compound; symmetry; system; method; remark; result; experiment
K2NiF4-type Ba2ZrS4; -; start: r²SCAN; GW (G0W0@r2SCAN); -; calculated band gap 1.8 eV; -
lutetium titanium niobium oxide LuTiNbO6; No. 146; -; r2SCAN; -; net magnetic moment 0.0 μB per atom; -
rubidium tin telluride Rb2Sn2Te3; No. 199; -; PBE; -; mean electron effective mass 0.89 electron masses; -
zirconium tin nitride Zr5Sn2N3; No. 166; -; r2SCAN+rVV10; -; "spin polarisation of the current, negative for the minority spin 0.0 %; root-mean-square Fermi velocity 5.74 10⁵ m/s; lowest plasma frequency of any direction 2.86 eV; resistivity times mean free path 16.9 10⁻¹⁶ Ω m²; resistivity times mean free path, along the best axis 13.7 10⁻¹⁶ Ω m²; resistivity times mean free path, along the worst axis 31.5 10⁻¹⁶ Ω m²"; -
ZnInSbTe; No. 160; -; r2SCAN+rVV10; -; net magnetic moment 0.0 μB per atom; -
lithium gadolinium chloride LiGdCl4; No. 88; -; r2SCAN+rVV10; -; volume 23 Å³ per atom; volume 22.91 Å³/atom (diffraction)
ZrSeS2; No. 6; -; r2SCAN+rVV10; -; net magnetic moment 0.0 μB per atom; -
half-Heusler MgPdSb; -; -; r2SCAN; -; "phonon-limited resistivity at 300 K along the best direction in r2SCAN 10.36 μΩ cm; ratio of the highest to the lowest resistivity by direction in r2SCAN 1; phonon-limited resistivity at 77 K by Ziman's formula in r2SCAN 1.82 μΩ cm; rise of the phonon-limited resistivity with temperature at 300 K in r2SCAN 0.36 % per K; Drude lifetime of the electrons at 300 K 12.0 fs; plasma energy in r2SCAN 6.28 eV"; -
PbPoO3; No. 160; -; r2SCAN; -; net magnetic moment 0.0 μB per atom; -
intermetallic NaTl3; No. 191; -; r2SCAN; -; calculated band gap 0.0 eV; -
intermetallic Er3Tl; No. 221; -; r2SCAN; 4f moments left out; "largest atomic moment 0.36 μB; magnetisation 0.17 T; size of the spin polarisation at Fermi level 51 %; lead of parallel spins over the best other order 15 meV per magnetic atom"; -
γ2′-AuCd; -; -; r2SCAN; -; "density 13.65 g/cm³; energy above competing phases -2 meV/atom; cohesive energy 2.46 eV/atom; states at Fermi level 0.25 per eV per atom"; AuCd (trigonal, P31m): density 14.02 g/cm³ (298 K, X-ray density, X-ray diffraction)
potassium sodium vanadium oxide KNaV2O6; No. 148; -; r2SCAN; -; static dielectric constant 19; -
calcium gallium phosphide CaGa2P2; No. 166; -; PBE; -; "density 3.74 g/cm³; energy above competing phases -32 meV/atom; cohesive energy 3.52 eV/atom"; CaGa2P2 (hexagonal, P63/mmc): density 3.853 g/cm³ (single crystal, 200 K, X-ray density)
ZnIn2SeS3; P21/m; -; r2SCAN; -; net magnetic moment 0.0 μB per atom; -
intermetallic YPd2Tl; No. 225; -; r2SCAN; -; bulk modulus 109 GPa; -
LiCuHfS3; Cmc21; -; r2SCAN; -; formation energy -1.4 eV per atom; -
LuIn6P7S28; No. 82; -; r2SCAN+rVV10; -; "lowest optical vibration at Γ 18 cm⁻¹; highest vibration at Γ, with the longitudinal shift 577 cm⁻¹; mean frequency of the polar vibrations 70 cm⁻¹"; -
MgZnGa; Imm2; wavelength: 300, thickness: 10; PBEsol; -; "yellowness b* -1; chroma C* 1; share of sunlight that a flat surface absorbs 14 %; transmittance of daylight through a film 10 nm thick 11 %; width of the hyperbolic range of photon energy 0.00 eV; contrast of the reflectance between polarisations at 300 nm 3 points"; -
cobalt scandium oxide CoScO3; No. 161; -; r2SCAN+rVV10; -; formation energy -2.6 eV per atom; -
B3 aluminum antimonide; -; -; r2SCAN; -; electronic permittivity 10.15; electronic permittivity 10.24
barium calcium actinium telluride BaCaAc2Te4; No. 166; -; r2SCAN+rVV10; -; "density 6.41 g/cm³; energy above competing phases 23 meV/atom; cohesive energy 4.64 eV/atom; states at Fermi level 0.44 per eV per atom"; -
strontium scandium vanadium oxide Sr2ScVO6; No. 12; -; PBEsol, of the electrons alone, at long wavelengths; -; "refractive index 2.546; birefringence 0.001"; -
scandium nickel palladium hydride ScNiPd4H4; No. 65; -; r2SCAN; -; calculated band gap 0.0 eV; -
technetium phosphide TcP3; No. 62; -; r2SCAN; -; formation energy -0.3 eV per atom; -
CdBr2F8; No. 124; -; DD-RSH-CAM with spin-orbit coupling; -; calculated band gap 6.9 eV; -
MgPtSi; Pnma; -; r2SCAN; -; "density 7.82 g/cm³; cohesive energy 4.69 eV/atom; states at Fermi level 0.334 per eV per atom"; -
ThP (thorium monophosphide); No. 225; -; r2SCAN; -; net magnetic moment 0.0 μB per atom; -
strontium platinum oxide SrPtO3; No. 63; -; r2SCAN; -; "shear modulus 77.1 GPa; Young's modulus 200 GPa"; -
intermetallic BaPtCd2; No. 63; -; derived from r2SCAN and from Eliashberg theory (on PBEsol's linear response); -; thermodynamic critical field at 0 K 1 mT; -
intermetallic Cu2ZnGa; No. 225; -; PBEsol; -; formation energy -0.1 eV per atom; -
intermetallic LuPt; No. 221; wavelength: 633, thickness: 10; PBEsol; -; "least plasma energy over polarisations 7.48 eV; ratio of the second-greatest to the greatest of the three principal plasma energies 1; reflectance at 633 nm 63 %; plasmonic quality −ε1/ε2 at 633 nm 0.93; lightness L* 75; redness a* 5"; -